Computed values

NbS2 (P63/mmc) was studied in DFT-r2SCAN, where its electronic density of states near the Fermi level (within about 0.2 eV) equals 0.833 states/eV per atom. Within DFT-PBE, the (11-20) surface plane of TiNbC (P3m1, #156) (thickness t = 7.6 Å) is found to have an electronic density of states near the Fermi level (within about 0.2 eV) of 0.819 states/eV per atom. A (0001) thin film of Cu (approx. thickness 8 Å, Rh instead of the outermost Cu) was studied in DFT-PBEsol, where its electronic density of states near the Fermi level (within about 0.2 eV) equals 0.986 states/eV per atom. Within optB88-vdW, the (010) surface of IrPtSi2 (Pmc21) (12.0 Å film) (remark: doubtful) is found to have an electronic density of states near the Fermi level (within about 0.2 eV) of 0.196 states/eV per atom. Within DFT-PBE, the (100) surface plane of HfTiN2 (P4/nmm, #129) (thickness t = 4.7 Å) is found to have an electronic density of states near the Fermi level (within about 0.2 eV) of 0.508 states/eV per atom. The (111) surface plane of Rh (Fm-3m, #225) (thickness t = 8.8 Å) was studied in rev-vdW-DF2, where its electronic density of states near the Fermi level (within about 0.2 eV) equals 1.662 states/eV per atom. Within revPBE, the (001) surface of C54 TiSi2 (Fddd) (12.7 Å film) is found to have an electronic density of states near the Fermi level (within about 0.2 eV) of 0.556 states/eV per atom. Within r²SCAN+rVV10, Heusler MnCo2Si is found to have an electronic density of states near the Fermi level (within about 0.2 eV) of 0.276 states/eV per atom, a mean Fermi velocity ⟨vF⟩ of 5.675 10⁵ m/s, a degree of spin polarisation around EF of 99.50 % and a maximum local spin moment of 3.053 μ_B. In experiments on it, the ordered moment is 3.6 μB (L21, for Mn). TaSeTe (R3m, #160) was studied in DFT-PBEsol, where its electronic density of states near the Fermi level (within about 0.2 eV) equals 0.815 states/eV per atom and its mean Fermi velocity ⟨vF⟩ equals 2.741 10⁵ m/s. The (001) surface of CoCu5 (P2/m) (6.2 Å film) was studied in RPBE, where its electronic density of states near the Fermi level (within about 0.2 eV) equals 0.837 states/eV per atom, its degree of spin polarisation around EF equals -55.00 % and its maximum local spin moment equals 1.456 μ_B. Within PW91, Ti2GaAl (Pmmm, #47) is found to have an electronic density of states near the Fermi level (within about 0.2 eV) of 0.827 states/eV per atom. Within rev-vdW-DF2, HfTaNbC3 (Imm2) is found to have an electronic density of states near the Fermi level (within about 0.2 eV) of 0.296 states/eV per atom. TiMoCo (Ima2, #46) was studied in DFT (LDA), where its electronic density of states near the Fermi level (within about 0.2 eV) equals 1.042 states/eV per atom. An atomically thin sheet of VSnSe4 (P2/m, #10) (thickness of 2 layers) was studied in r²SCAN+rVV10, where its electronic density of states near the Fermi level (within about 0.2 eV) equals 0.402 states/eV per atom, its degree of spin polarisation around EF equals 58.50 % and its maximum local spin moment equals 1.399 μ_B. The (100) surface plane of MnP-type VAs (Pnma, #62) (thickness t = 11.7 Å) was studied in DFT-PBEsol, where its electronic density of states near the Fermi level (within about 0.2 eV) equals 0.828 states/eV per atom. Within r²SCAN+rVV10, the (11-20) surface plane of FeCoNi (P3m1, #156) (thickness t = 6.3 Å) is found to have an electronic density of states near the Fermi level (within about 0.2 eV) of 0.856 states/eV per atom, a degree of spin polarisation around EF of -66.40 % and a maximum local spin moment of 3.180 μ_B. Within revPBE, the (11-20) surface plane of Ta2AsP (P-6m2, #187) (thickness t = 10.0 Å) is found to have an electronic density of states near the Fermi level (within about 0.2 eV) of 0.530 states/eV per atom. A (111) thin film of TiPt3 (approximately 9 Å thick) was studied in WC, where its electronic density of states near the Fermi level (within about 0.2 eV) equals 0.492 states/eV per atom. The (11-20) surface plane of InAlNSb (P3m1, #156) (thickness t = 9.7 Å) was studied in DFT-PBEsol, where its electronic density of states near the Fermi level (within about 0.2 eV) equals 0.121 states/eV per atom. Within WC, the (001) surface plane of W2Mo (I4/mmm, #139) (thickness t = 4.7 Å) is found to have an electronic density of states near the Fermi level (within about 0.2 eV) of 2.023 states/eV per atom. B27 FeB was studied in DFT-PBE, where its electronic density of states near the Fermi level (within about 0.2 eV) equals 0.798 states/eV per atom, its degree of spin polarisation around EF equals -72.16 % and its maximum local spin moment equals 1.233 μ_B. Measurements on it find an ordered moment of 1.1 μB (for Fe, 4 K, magnetisation). Within rev-vdW-DF2, TaS2 (R-3m) is found to have an electronic density of states near the Fermi level (within about 0.2 eV) of 0.507 states/eV per atom. Within DFT-PBEsol, a (110) thin film of GaBi (approx. thickness 13 Å, As instead of the outermost Bi) (remark: doubtful) is found to have an electronic density of states near the Fermi level (within about 0.2 eV) of 0.079 states/eV per atom. A sheet of NbWN2I2 (Cm) (2 layers) was studied in DFT (LDA), where its electronic density of states near the Fermi level (within about 0.2 eV) equals 0.410 states/eV per atom. Within DFT-PBEsol, Ga2CO (P3m1) is found to have an electronic density of states near the Fermi level (within about 0.2 eV) of 0.124 states/eV per atom, a G_VRH of 60.62 GPa, an E_Hill of 159.3 GPa, a C11 of 240.1 GPa, a C12 of 140.2 GPa and a C13 of 79.86 GPa. Within DFT-PBEsol, the (11-20) surface plane of WC-type TaC (thickness t = 9.1 Å) is found to have an electronic density of states near the Fermi level (within about 0.2 eV) of 0.557 states/eV per atom. Within DFT-PBE, HfVS4 (P2/m, #10) is found to have an electronic density of states near the Fermi level (within about 0.2 eV) of 0.442 states/eV per atom, a degree of spin polarisation around EF of 89.29 % and a maximum local spin moment of 1.308 μ_B. The (001) surface plane of bcc In (thickness t = 11.5 Å) was studied in SCAN, where its electronic density of states near the Fermi level (within about 0.2 eV) equals 0.511 states/eV per atom. The (111) surface of Pt3Cd (Pm-3m) (6.9 Å film) was studied in vdW-DF-C09, where its electronic density of states near the Fermi level (within about 0.2 eV) equals 0.984 states/eV per atom. Within DFT-r2SCAN, the (001) surface plane of MoGeSi (Cmcm, #63) (thickness t = 9.3 Å) is found to have an electronic density of states near the Fermi level (within about 0.2 eV) of 0.506 states/eV per atom. Within DFT (LDA), the (111) surface of AuCu3-type YIn3 (Pm-3m) (5.3 Å film) is found to have an electronic density of states near the Fermi level (within about 0.2 eV) of 0.786 states/eV per atom. An atomically thin sheet of TaInPI (P3m1, #156) (1-layer slab) was studied in rev-vdW-DF2, where its electronic density of states near the Fermi level (within about 0.2 eV) equals 0.585 states/eV per atom.